Formula	Space group	Method	Result	expt.
Rb₂KAs	No. 225	hybrid DFT (HSE06)	theoretical minimum direct band gap 1.27 eV	-
Hg₃Te₂I₂	No. 24	r2SCAN+rVV10	theoretical minimum direct band gap 1.80 eV	Hg3Te2I2 (monoclinic, C2/c): band gap 2.1 eV
SrLa₂H₄O₂	No. 139	hybrid DFT (HSE06)	theoretical minimum direct band gap 3.43 eV	-
InSnF3	P21/c	hybrid DFT (HSE06)	theoretical minimum direct band gap 2.68 eV	-
CsGa(SeO₃)₂	No. 166	hybrid DFT (HSE06)	theoretical minimum direct band gap 5.54 eV	-
CaO	No. 194	DFT (r2SCAN)	theoretical minimum direct band gap 4.41 eV	CaO (Fm-3m): smallest direct gap 7.08 eV (assigned to Γ though others put the least direct gap at X, at an unstated temperature)
Mg₂RuH₄	No. 63	DFT (r2SCAN)	theoretical minimum direct band gap 2.18 eV	-
CdGeTeO₆	No. 149	hybrid DFT (HSE06)	theoretical minimum direct band gap 4.35 eV; D_calc 6.29 g/cm^3; energy relative to the most stable decomposition products -47 meV atom⁻¹	-
KBeScTe₃	No. 63	DFT (r2SCAN)	theoretical minimum direct band gap 1.28 eV	-
cubic Hf₃N₄	-	hybrid DFT (HSE06)	theoretical minimum direct band gap 1.95 eV; D_calc 13.09 g/cm^3; energy relative to the most stable decomposition products 84 meV atom⁻¹	band gap 2.05 eV (soft X-ray absorption and emission spectroscopy), density 13.06 g/cm³ (cubic (c-Hf3N4))
BaGeTeS	No. 31	hybrid DFT (HSE06)	theoretical minimum direct band gap 1.35 eV	-
LiScTe₂	No. 164	hybrid DFT (HSE06)	theoretical minimum direct band gap 2.07 eV	-
GeS	No. 160	DFT-PBEsol	theoretical minimum direct band gap 0.29 eV	GeS (Pnma): smallest direct gap 1.6 eV (single crystal, room-temperature absorption)
RbBr2Cl	Pnma	hybrid DFT (HSE06)	theoretical minimum direct band gap 3.51 eV	-
CuPtPS₂	No. 36	hybrid DFT (HSE06)	theoretical minimum direct band gap 1.26 eV	-
LiBiCl₄	No. 88	r2SCAN+rVV10	theoretical minimum direct band gap 4.01 eV	-
Li₃YBi₂S₆	No. 164	r2SCAN+D4	theoretical minimum direct band gap 1.90 eV	-
ScP₃O₉	No. 155	DFT (r2SCAN)	theoretical minimum direct band gap 5.64 eV	-
AlSbO4	I41md	DFT (r2SCAN)	theoretical minimum direct band gap 2.35 eV	-
UB₂O₆	No. 15	r2SCAN+rVV10	theoretical minimum direct band gap 2.77 eV	-
Sr₂AtBrF₂	No. 99	hybrid DFT (HSE06)	theoretical minimum direct band gap 4.67 eV	-
BaIn₂Te₄	No. 97	hybrid DFT (HSE06)	theoretical minimum direct band gap 1.97 eV; D_calc 5.42 g/cm^3; energy relative to the most stable decomposition products 17 meV atom⁻¹	-
SiAsCl	No. 31	hybrid DFT (HSE06)	theoretical minimum direct band gap 3.01 eV	-
kyawthuite (BiSbO₄)	No. 15	hybrid DFT (HSE06)	theoretical minimum direct band gap 4.40 eV; D_calc 8.26 g/cm^3	-